DFT results

Al2S3 (I4_1md) by DFT-r2SCAN => bulk modulus K 35 GPa
CoNi12Cu3 (P4/mmm) by DFT-PBEsol (remark: without LO-TO splitting) => highest phonon wavenumber at q = 0 (without LO–TO splitting) 297 cm^-1
Cd2InSbO6 (R3), uniaxial [0001] strain of +0.75% by MACE-MPA-0 (machine-learned potential) => cell volume per atom 13 Å^3/atom
Pt4NiCu3 (P4/mmm), uniaxial [100] strain of +3% by DFT-PBEsol => calculated Eg 0.0 eV
MgCd3Zn2S6 (P3m1) by revM06 => calculated lowest direct band-gap energy E_dir 3.929 eV
C2Cl4N3P (Cmcm), biaxial ε∥ = -0.5%, (001) plane by M06-2X => calculated lowest direct band-gap energy E_dir 7.555 eV
CrFe3 (Pm-3n) by LAK => average DOS within approximately ±0.2 eV of the Fermi level 1.099 states/eV per atom, spin polarization ratio near the Fermi energy 56.24 %, maximum atom-resolved spin moment 2.870 μB
Hg6S4SeTe (P3m1), uniaxial [11-20] strain of -2% by PBE0 (remark: doubtful) => calculated lowest direct band-gap energy E_dir 0.762 eV
Hf2TaSe6 (R-3), +1.6% equibiaxial strain in (0001), other strain components zero by rev-vdW-DF2 => average DOS within approximately ±0.2 eV of the Fermi level 0.442 states/eV per atom, energy relative to the unstrained structure 5.353 meV atom⁻¹, average in-plane stress (tensile positive) 2.239 GPa
Mg2CdZnS4 (P3m1) by MACE-MPA-0 (machine-learned potential) => lowest q = 0 optical phonon frequency ν_opt (minus sign if imaginary) 38.06 cm^-1
Ag4Hg5Al (P4/mmm), with the lattice vectors of Ag4Zn5Al by DFT-PBEsol (remark: doubtful) => average DOS within approximately ±0.2 eV of the Fermi level 0.253 states/eV per atom
Ti6Al2O (P-3m1) by DFT-PBEsol (remark: without LO-TO splitting) => highest phonon wavenumber at q = 0 (without LO–TO splitting) 493 cm^-1
Fe2Pt3Ni7 (C2/m) by SOGGA => magnetization M 1.0 μB/atom
BaYAg4 (F-43m) by DFT-r2SCAN => heat of formation -0.1 eV atom⁻¹
C2H10N2O5 (P2_12_12), biaxial ε∥ = +0.8%, (100) plane by r2SCAN+D3(BJ) => cell volume per atom 8 Å^3/atom [expt.: unstrained C2H10N2O5 (P21212): volume = 8.27 Å³/atom (diffraction)]
Zr5TaSi4 (P4/m) by optB88-vdW => average DOS within approximately ±0.2 eV of the Fermi level 0.639 states/eV per atom